Formula & Space group & System & Method & Remark & Result & expt. \\
\hline
monoclinic AlGa₂As₃ & Cm & under -1.6% of biaxial strain in the (10-10) plane ({211} on the underlying cubic axes) & PBE & - & computed widest band gap in the vicinity of the Fermi level 0.586 eV; computed energy gap between occupied and unoccupied states 0.586 eV & - \\
Al4PAs2Sb & R3m & Si substituting for Sb, 1 in 4 & PBE & doubtful: the moment doesn't fit the electron count, so bands are partly filled on this k-mesh & computed widest band gap in the vicinity of the Fermi level 0.245 eV; computed energy gap between occupied and unoccupied states 0.000 eV & - \\
2H-TaS₂ & - & two-dimensional structure, 1 layer & optB88-vdW & - & WF 6.17 eV & TaS2 (P63/mmc): work function = 5.6 eV \\
hexagonal Hg₃Ca₃As₂P & P-6 & - & PBE+D3(BJ) & - & DOS near EF (about ±0.4 eV) 0.389 states/eV per atom & - \\
monoclinic MoW₂Si₆ & C2/m & - & PBE & without LO-TO splitting & highest-frequency Γ mode without LO–TO splitting 432 cm⁻¹ & - \\
ZrTiO4 & C2/m & V substituting for Ti, 1 in 6 & HSE03 & doubtful & computed widest band gap in the vicinity of the Fermi level 3.187 eV & undoped ZrTiO4 (alloy, Pbcn): band gap = 3.65 eV (diffuse reflectance at room temperature) \\
δ′-Ti₂N & I4₁/amd & - & vdW-DF-cx & doubtful: it includes the strain energy of another functional's geometry & enthalpy of formation -1.45 eV/atom & Ti2N (P42/mnm): formation enthalpy = -397.4 kJ/mol (handbook value quoted as experimental) \\
ZrTiC2 & P4/mmm & (110) surface, 9.1 Å film & r²SCAN & doubtful: it includes the strain energy of another functional's geometry & surface energy γ 1.58 J/m² & - \\
rock-salt InAs & Fm-3m & (001) surface, 17.3 Å film & PBE & - & mean nearest-neighbour (NN) spacing 2.820 angstrom; height difference between the highest and lowest nuclei in the film 14.63 angstrom; shortest nearest-neighbor distance 2.804 angstrom & - \\
cubic Th₃Na & Pm-3m & point defect V_Na⁰, 32-atom cell, Na-rich & PBEsol & doubtful & formation enthalpy 0.79 eV & - \\
monoclinic BaN₂ & C2/c & point defect Zr_Ba, 12.5% Zr & r²SCAN & - & DOS near EF (about ±0.4 eV) 0.521 states/eV per atom & - \\
GeBiSbTe4 & R3m & sheet, 1 layer & rev-vdW-DF2 & - & enthalpy of formation -0.09 eV/atom & - \\
FeCo4 & C2/m & - & PBEsol & - & cell length a 8.141 angstrom; length of lattice vector b 2.467 angstrom; unit-cell parameter c 6.031 angstrom; D_calc 9.171 g cm⁻³; mean nearest-neighbour (NN) spacing 2.432 angstrom; β (conventional cell) 119.3 deg & - \\
rhombohedral ordered GaTe₀.₅Se₀.₅ & R3m & two-dimensional structure, 1 layer & r2SCAN+D3(BJ) & doubtful & ionisation energy 5.35 eV & - \\
orthorhombic AlInScN₃ & Imm2 & (010) face, 4.5 Å film & WC & - & electron affinity χ 3.09 eV & - \\
galena (PbS) & - & (110) face, 12.5 Å film & HSE06@PBE & - & ionisation energy 4.90 eV & PbS (Fm-3m): ionisation energy = 5 eV (photoemission threshold) \\